{"formula": "Ag₃As", "sg": "P6₃cm", "xc": "PET-OMat-S (machine-learned potential)", "bulk modulus [GPa]": 76}
{"formula": "Cd₂ZnS₂Se", "sg": "P3m1", "case": "substitutional Au on the Zn site (AuZn), site fraction 1/4", "xc": "HSE03", "remark": "doubtful", "net spin moment of the cell [μB]": 0.000, "largest spin moment on one atom [μB]": 0.000}
{"formula": "NbC", "case": "(001) film, about 11 Å thick, with scandium in place of the outermost niobium", "xc": "PBE", "work function [eV]": 3.3}
{"formula": "Al₆P₅N", "sg": "P31m", "case": "neutral native N interstitial (Nᵢ), 36-atom cell, chemical potentials of the pure elements", "xc": "r2SCAN", "remark": "doubtful", "formation energy [eV]": 1.1}
{"formula": "ZrNCl", "case": "neutral Zr vacancy in a sheet, 24-atom cell", "xc": "PBEsol", "remark": "doubtful: the run may have ended in a false, metastable or unconverged electronic or spin state", "work function [eV]": 6.6}
{"formula": "SrB₄S₇", "sg": "Pmn2₁", "case": "substitutional K on the Sr site (KSr), site fraction 1/4", "xc": "PET-OMat-S (machine-learned potential)", "substitution energy [eV]": 2.3}
{"formula": "ZrGa2-type TiAl₂ (1 0 0) surface", "case": "9.8-Å-thick slab", "xc": "RPBE", "density of states within about 0.2 eV of the Fermi level [states/eV per atom]": 0.674}
{"formula": "BeZnO₂ (112̄0) surface", "sg": "P3m1", "case": "5.9-Å-thick slab", "xc": "optB86b-vdW", "calculated smallest direct gap [eV]": 2.523}
{"formula": "orthorhombic Ca₂Ge", "xc": "r2SCAN", "lattice constant a [Å]": 7.658, "lattice constant b [Å]": 4.840, "lattice constant c [Å]": 9.022, "density [g/cm³]": 3.035, "mean distance to the nearest neighbour [Å]": 3.032, "shortest distance between two atoms [Å]": 2.995, "experiment": "a = 7.734, b = 4.834, c = 9.069 Å (diffraction, on the paper's own axes)"}
{"formula": "GaBSb2", "sg": "R3m", "case": "neutral Sb vacancy (next to 3 B and 1 Ga), 28-atom cell, from the pure elements", "xc": "r2SCAN", "remark": "doubtful", "formation energy [eV]": 1.1}
{"formula": "Ti₃WSi₈", "sg": "Pm", "case": "substitutional Sn on the Si site (SnSi) (next to 4 Si and 4 Ti), site fraction 1/32", "xc": "PBE", "lattice constant a [Å]": 3.569, "lattice constant b [Å]": 7.178, "lattice constant c [Å]": 7.040, "mean distance from the doped site to its 8 nearest neighbours [Å]": 2.696, "change in volume per atom [%]": 1.671}
{"formula": "Sc2In", "sg": "P63/mmc", "case": "neutral In vacancy, 36-atom cell", "xc": "PBE", "mean outward shift of the defect site's first shell of neighbours [Å]": -0.190, "largest shift of a host atom [Å]": 1.312}
{"formula": "Hf₂ZrW₂N₅", "sg": "Imm2", "xc": "PBEsol", "density of states within about 0.4 eV of the Fermi level [states/eV per atom]": 0.322}
{"formula": "hcp Ni", "sg": "P63/mmc", "xc": "LDA", "density of states within about 0.2 eV of the Fermi level [states/eV per atom]": 1.959, "mean Fermi velocity [10⁵ m/s]": 1.990, "spin polarisation near the Fermi level [%]": -80.86, "largest spin moment on one atom [μB]": 0.559, "experiment": "Ni (fcc, Fm-3m): ordered moment 0.6 μB (for Ni, 0 K, neutron diffraction)"}
{"formula": "MgCO₃ (1 1 0) surface", "sg": "Pnma", "case": "4.7-Å-thick slab", "xc": "revTPSS", "remark": "doubtful: it includes the strain energy of another functional's geometry", "surface energy [J/m2]": 0.6}
{"formula": "SrMg₂FeH₈ (101̄0) surface", "sg": "P3̄m1", "case": "3.9-Å-thick slab", "xc": "HSE06", "remark": "doubtful", "ionization potential [eV]": 5.2}
{"formula": "tetragonal NaNbO3", "sg": "P4/mbm", "xc": "LDA", "formation energy [eV/atom]": -2.9, "experiment": "NaNbO3 (orthorhombic perovskite, Pbcm): formation enthalpy -1299 kJ/mol, or -2.692 eV/atom (powder, 298 K, oxide melt solution calorimetry with thermochemical cycle)"}
{"formula": "BaS2", "sg": "Cmmm", "xc": "PBEsol+D3", "calculated band gap [eV]": 1.1, "experiment": "BaS2 (C2/c): band gap 2.72 eV (nanostructure, diffuse reflectance)"}
{"formula": "Fe7Co", "sg": "Im-3m", "case": "Ga substituting for Co, 1 in 4", "xc": "PBE", "density of states within about 0.4 eV of the Fermi level [states/eV per atom]": 0.773, "spin polarisation near the Fermi level [%]": 9.07, "net spin moment of the cell [μB]": 70.48, "largest spin moment on one atom [μB]": 2.471}
{"formula": "Ba₂ZnBiSb", "sg": "Ima2", "xc": "LDA (VWN)", "remark": "doubtful: it includes the strain energy of another functional's geometry", "energy of mixing from Ba2ZnBi2 and Ba2ZnSb2 in the Ibam structure [meV/atom]": 1.853}
{"formula": "Fe₆PtNi", "sg": "Fm3̄m", "case": "neutral Fe antisite on the Pt site (FePt), 32-atom cell, chemical potentials of the pure elements", "xc": "PET-OMat-S (machine-learned potential)", "formation energy [eV]": 0.9}
{"formula": "baddeleyite-type TiO₂ (0 0 1) surface", "sg": "P2₁/c", "case": "5.0-Å-thick slab", "xc": "r2SCAN", "ionization potential [eV]": 7.8, "experiment": "TiO2 (P42/mnm): ionisation energy 7.36 eV (single crystal, (001) face, photoelectron spectroscopy)"}
{"formula": "CrPS₄", "sg": "C2/m", "xc": "rev-vdW-DF2", "volume [Å³/atom]": 20, "experiment": "CrPS4 (C2): volume 20.16 Å³/atom (diffraction)"}
{"formula": "orthorhombic MgSiN₂ (0 1 0) surface", "sg": "Pna2₁", "case": "13.0-Å-thick slab", "xc": "optB88-vdW", "calculated smallest direct gap [eV]": 3.277, "experiment": "MgSiN2 (Pna21): smallest direct gap 6.35 eV (film, optical transmittance)"}
{"formula": "NbTiO₄", "sg": "I4̄m2", "xc": "PBE", "density of states within about 0.2 eV of the Fermi level [states/eV per atom]": 0.577, "spin polarisation near the Fermi level [%]": 54.38, "largest spin moment on one atom [μB]": 0.286}
{"formula": "Sc2Zn2InGaO8", "sg": "Cm", "xc": "PW91", "calculated widest gap near the Fermi level [eV]": 1.884, "calculated gap between filled and empty levels [eV]": 1.884}
{"formula": "2H-SnS₂", "sg": "P3̄m1", "case": "sheet, 5 ML", "xc": "PBE+D3(BJ)", "electron affinity [eV]": 5.2, "experiment": "SnS2 (P-3m1): electron affinity 4.16 eV (single crystal, 300 K, slight surface contamination, possible band bending, XPS and IPES)"}
{"formula": "SnGe₇Si₄", "sg": "P3m1", "xc": "r2SCAN", "lattice constant a [Å]": 3.987, "lattice constant c [Å]": 19.81}
{"formula": "CaSb₂ (0 1 0) surface", "sg": "P2₁/m", "case": "4.3-Å-thick slab", "xc": "r2SCAN", "work function [eV]": 4.4}
{"formula": "Sn₃H", "case": "sheet, F substitution at the outermost H sites", "xc": "HSE06", "calculated band gap [eV]": 0.0}
{"formula": "ilmenite CoTiO₃ (0001) surface", "case": "14.0-Å-thick slab", "xc": "LDA+U", "largest spin moment on one atom [μB]": 2.661}
{"formula": "CoPd2Ni2", "sg": "I4mm", "case": "(110) surface, 5.6 Å film", "xc": "PBEsol", "mean distance to the nearest neighbour [Å]": 2.461, "distance between the film's outermost nuclei [Å]": 3.879, "shortest distance between two atoms [Å]": 2.318}